First-principles data

RS-DDH predicts that copper aluminum diselenide [P4₂/m] has a theoretical Eg (direct) of 4.438 eV. As measured, CuAlSe2 (I-42d) has a band gap of 2.67 eV (295 K). PBEsol gives tantalum pentoxide [Cmmm] (+2% (001) biaxial strain) a theoretical Eg (direct) of 2.715 eV. Experiment gives unstrained Ta2O5 (Amm2) a band gap of 4.0 eV (powder, diffuse reflectance). HSE06 gives Ca₂BiI [R3̄m] a theoretical Eg (direct) of 1.694 eV and a reciprocal of the direction-averaged inverse hole effective mass of 0.379 m0. DD-PBE0 predicts that BaBi2Al2O7 [R32] (-1.5% biaxial strain in the (0001) plane) has a theoretical Eg (direct) of 5.867 eV.